Co$_{3}$PtSi$_{4}$ (space group #146), +2.4% shear, axes [0001] and [1$\bar{1}$00] | PBE | DOS within ~0.2 eV of E$_{F}$ 0.451 states/eV per atom | energy difference ΔE with respect to the unstrained lattice 1.558 meV/atom | shear stress 1.753 GPa
NiCo$_{2}$SiGe (space group #187) | PBEsol | DOS within ~0.2 eV of E$_{F}$ 0.893 states/eV per atom
Ni3Fe (space group Fm-3m) | LDA (remark: doubtful) | DOS within ~0.2 eV of E$_{F}$ 1.026 states/eV per atom | DOS spin polarization near E$_{F}$ -50.33 %
Hf2NbTi2C5 (space group Imm2), -1% biaxial strain in the (001) plane | PBEsol | DOS within ~0.2 eV of E$_{F}$ 0.219 states/eV per atom | energy difference ΔE with respect to the unstrained lattice 4.346 meV/atom | average in-plane normal stress (+ tensile, − compressive) -6.264 GPa
ScNaSn (space group #216) | r²SCAN | DOS within ~0.2 eV of E$_{F}$ 0.163 states/eV per atom | avg. Fermi velocity v$_{F}$ 4.460 10⁵ m/s
GaP (space group #194), 1.5 GPa | rev-vdW-DF2 | DOS within ~0.2 eV of E$_{F}$ 0.075 states/eV per atom
L12 LaPd$_{3}$ | SCAN (remark: doubtful) | DOS within ~0.2 eV of E$_{F}$ 0.226 states/eV per atom
Sr$_{2}$FeWO$_{6}$ (space group #225) | PBEsol | DOS within ~0.2 eV of E$_{F}$ 0.186 states/eV per atom | DOS spin polarization near E$_{F}$ -99.99 % | largest on-site spin moment 3.623 μB; vs experimental value: Sr2FeWO6 (P21/c): ordered moment 3.86 μB (for Fe, 10 K, neutron powder diffraction)